First-principles data

When molybdenum(VI) fluoride (MoF6) (P-31m) (under 2 GPa pressure) is calculated with vdW-DF2, the mean atomic volume is 13 Å³ per atom. When MoF6 (Pnma) at ambient pressure is measured, the volume is 14.16 Å³/atom (diffraction).

We ran r²SCAN+D3(BJ) on xenon (Xe) (P63/mmc) (under 8 GPa pressure) and found that its mean atomic volume is 37 Å³ per atom.

We ran HSE03 on LiAg2 (Fd-3m) and found that its mean atomic volume is 20 Å³ per atom.

We ran r²SCAN+D3(BJ) on InSiTe3 (C2/m) and found that its mean atomic volume is 32 Å³ per atom.

We ran PBEsol on Zr3TiCo4Ge4 (Pm) (+0.8% [100] uniaxial strain) and found that its mean atomic volume is 15 Å³ per atom.

We ran r2SCAN on WMo2 (P-1) (at 5 GPa) and found that its mean atomic volume is 16 Å³ per atom.

When Mg2GdAg (I4/mmm) (under 1.5 GPa pressure) is calculated with PBEsol+U, the mean atomic volume is 21 Å³ per atom.

We ran r²SCAN+D3(BJ) on SnI3F (Pnma) (under 4.5 GPa pressure) and found that its mean atomic volume is 30 Å³ per atom.